Computed values

r2SCAN+rVV10 predicts that PbUO4 (Pbcm) has a volume of 15 Å³/atom.

r2SCAN predicts that Gd2NiSi2 (Cmcm) has a volume of 20 Å³/atom.

PBE predicts that FePtSb (F-43m, no. 216) has a volume of 20 Å³/atom.

r2SCAN+U predicts that triiron tetraoxide (Fe₃O₄) (I4₁/amd, no. 141) has a volume of 11 Å³/atom. In the lab, Fe3O4 (Fd-3m) shows a volume of 10.60 Å³/atom (298 K, diffraction).

r2SCAN gives RbLaTiO₄ (P4/nmm, no. 129) a volume of 15 Å³/atom.

vdW-DF3-opt2 predicts that ReTeS (F-43m, no. 216) has a volume of 21 Å³/atom. When ReTeS (F-43m) is measured, the volume is 21.19 Å³/atom (diffraction).

r2SCAN predicts that Sc₅NiTl₂Pb (Cmcm, no. 63) has a volume of 22 Å³/atom.

r2SCAN+U gives CoVO3 (Cc) a volume of 10 Å³/atom.

r2SCAN+rVV10 predicts that AgBiSBr₂ (Cmcm, no. 63) has a volume of 26 Å³/atom.

r2SCAN+U predicts that titanyl fluoride (TiOF₂) (Amm2, no. 38) has a volume of 15 Å³/atom.

r2SCAN predicts that LaRh₂B₂C (I4/mmm, no. 139) has a volume of 13 Å³/atom.

r2SCAN+U gives B1 iron monoxide (spin polarization neglected) a volume of 9 Å³/atom. As measured, FeO (Fm-3m) has a volume of 10.12 Å³/atom (298 K, diffraction).

r2SCAN+U predicts that Ti₈O₁₁ (C2/m, no. 12) has a volume of 11 Å³/atom.

r2SCAN+rVV10 predicts that elpasolite-type K2NaGaF6 (Fm-3m) has a volume of 14 Å³/atom.

r2SCAN+U gives LiFeTiO₄ (Cm, no. 8) a volume of 11 Å³/atom.

HSE06+D3 gives Na2AuO2 (Ibam) a volume of 15 Å³/atom.

r2SCAN+D4 gives Cl2·2H2O (Cm) a volume of 15 Å³/atom.

r2SCAN predicts that Ni₃US₄ (Pm-3n, no. 223) (spin polarization neglected) has a volume of 16 Å³/atom.

r2SCAN predicts that Zr₅ZnSb₃ (P6₃/mcm, no. 193) has a volume of 21 Å³/atom.

r2SCAN+rVV10 predicts that RbInS2 (I-42d) has a volume of 29 Å³/atom. When RbInS2 (C2/c) is measured, the volume is 29.33 Å³/atom (diffraction).

r2SCAN+U+rVV10 gives Cs2MnBr5 (P4/mmm) a volume of 37 Å³/atom.

PBE gives LuCoAl2 (Cmcm) a volume of 17 Å³/atom.

r2SCAN+rVV10 predicts that tricesium bismuthide (Cs₃Bi) (Fm-3m, no. 225) has a volume of 49 Å³/atom.

r2SCAN predicts that brannerite-type MgV2O6 (C2/m) has a volume of 11 Å³/atom. When it is measured, the volume is 11.28 Å³/atom (diffraction).

HSE06 predicts that YCuSe2 (P3m1) has a volume of 23 Å³/atom.

r2SCAN gives NaSbTe₂ (P6₃mc, no. 186) a volume of 32 Å³/atom.

r2SCAN predicts that Li₆Cd₃As₄ (Pmm2, no. 25) has a volume of 19 Å³/atom.

r2SCAN predicts that rhodium(III) oxide hydroxide (RhO(OH)) (Pmn2₁, no. 31) has a volume of 8 Å³/atom.

r2SCAN gives Sr2IrTaO6 (I4/m) a volume of 13 Å³/atom.

r2SCAN+rVV10 predicts that RbCd₂Zn₂Sb₃ (P6₃/mmc, no. 194) has a volume of 30 Å³/atom.

r2SCAN+U gives Tl4Cr8O25 (P1) a volume of 16 Å³/atom.

r2SCAN gives BaSrHg (I4mm, no. 107) a volume of 42 Å³/atom.